PBE0 predicts that tetragonal CsAuI3 perovskite (I4/mmm) has a calculated VBM–CBM gap of 2.03 eV. Experimentally, it has a band gap of 1.31 eV (mixed-valence double perovskite, direct).
LAK predicts that hcp thulium (remark: 4f moments left out) has a net magnetic moment μ of 0.65 Bohr magnetons per atom. Measurements on Tm (P63/mmc) find a saturation moment per atom of 7.14 μB (low-temperature saturation magnetization).
HSE06+D3 gives BaMn2As2 (I4/mmm) a m_spin(Mn) of 4.17 μB. Experiment gives it an ordered moment of 3.9 μB (ThCr2Si2 type, for Mn).
HSE06+D3 predicts that rhombohedral neodymium aluminum oxide (remark: 4f levels left out) has a calculated minimum vertical gap between the valence and conduction bands of 5.84 eV.
r2SCAN meta-GGA gives Bi2WO6 (Pca21) a formation energy per atom of -1.84 eV atom⁻¹. Experiment gives it a formation enthalpy of -1441 kJ/mol (oxide-melt solution calorimetry).
optB86b-vdW gives gadolinium orthovanadate (GdVO4) (I41/amd) an average volume per atom of 13.8 Å³/atom. Experimentally, GdVO4 (I41/amd) has a volume of 13.86 Å³/atom (293 K, diffraction).
GLLB-SC gives cotunnite-type plumbous bromide (Pnma) (geometry from r2SCAN plus rVV10 nonlocal correlation) a calculated minimum vertical gap between the valence and conduction bands of 5.44 eV. In experiments on it, the band gap is 4.1 eV (8 K, two-photon excitation spectroscopy).
DFT-LDA predicts that neodymium dititanate (Nd2Ti2O7) (P21) has an electronic part of the relative permittivity (ε_el) of 5.65.
rVV10 predicts that spinel ZnCr2S4 (Fd-3m) (remark: in its own antiferromagnetic order) has a net magnetic moment μ of 0.00 Bohr magnetons per atom. In experiments on ZnCr2S4 (Fd-3m), the saturation moment per atom is 0.8571 μB (single crystal, in a saturating field, 1.5 K, pulsed-field magnetisation).
GGA-PBEsol gives LiZnPO4 (Cc) an electronic part of the relative permittivity (ε_el) of 2.71.
r2SCAN meta-GGA predicts that Tl2Cu2SnS4 (Ibam) has a formation energy per atom of -0.42 eV atom⁻¹.
r2SCAN+D4 gives zinc tungsten oxide (ZnWO4) (P2/c) a bulk modulus K of 166 GPa. Experiment gives it a bulk modulus of 145 GPa (wolframite).
optB88-vdW predicts that cubic scandium sesquioxide (Ia-3) has an average volume per atom of 12.0 Å³/atom. Experimentally, Sc2O3 (Ia-3) has a volume of 11.89 Å³/atom (296 K, diffraction).
BLYP predicts that Ag2KSbS4 (I-42m) (remark: it relaxed far from the starting structure) has an average volume per atom of 29.1 Å³/atom. As measured, it has a volume of 25.01 Å³/atom (diffraction).
r2SCAN, corrected for spin-orbit coupling predicts that rhombohedral potassium iodate (R3m) has a formation energy per atom of -0.97 eV atom⁻¹. Measurements on KIO3 (P1) find a formation enthalpy of -501.4 kJ/mol, or -1.039 eV/atom (298 K).
BEEF-vdW gives beta-pyrochlore Os2RbO6 a sound velocity, longitudinal of 5.84 km/s, a speed of sound (shear) of 3.41 km/s and a Debye temperature of 457 K. Experimentally, Os2RbO6 (Fd-3m) has a Debye temperature of 186 K (β-pyrochlore).
r2SCAN meta-GGA predicts that NaCl-type strontium monoxide (geometry optimized at the r²SCAN-D4 level) has an electronic part of the relative permittivity (ε_el) of 3.52. Experimentally, it has an electronic permittivity of 3.31 (NaCl type).
PBE0 predicts that alpha-ditantalum carbide has an average volume per atom of 13.7 Å³/atom. As measured, Ta2C (P-3m1) has a volume of 13.77 Å³/atom (293 K, diffraction).
r2SCAN meta-GGA gives monoclinic MnCuO2 a G (polycrystalline average) of 45.0 GPa, a second-order elastic constant C12 of 60.2 GPa, a second-order elastic constant C33 of 400 GPa, a second-order elastic constant C44 of 29.3 GPa and a second-order elastic constant C66 of 44.5 GPa.
DFT-LDA gives farringtonite Mg3(PO4)2 (P21/c) a formation energy per atom of -2.95 eV atom⁻¹. In the lab, it shows a formation enthalpy of -3780 kJ/mol (powder, 298 K, tabulated thermochemical value).
revPBE+D3 predicts that α-PbAlO4B has an average volume per atom of 11.6 Å³/atom. Experiment gives it a volume of 11.33 Å³/atom (diffraction).
PBE+D3 predicts that CeOs4P12 (Im-3) has a m_spin(Ce) of 0.00 μB.
r2SCAN0 predicts that rhombohedral diantimony tritelluride (R-3m) has a bulk modulus K of 22 GPa. In experiments on it, the bulk modulus is 36.1 GPa (alpha, rhombohedral, powder, equation of state from earlier experiments).
r2SCAN meta-GGA predicts that wurtzite ZnO (P63mc) (remark: of the electrons alone, at long wavelengths) has a RI of 2.09 and an optical anisotropy Δn of 0.0145. In experiments on ZnO (P63mc), the refractive index is 2.013 (zincite, at 589 nm) and the size of the birefringence is 0.016 (hexagonal, at 589 nm).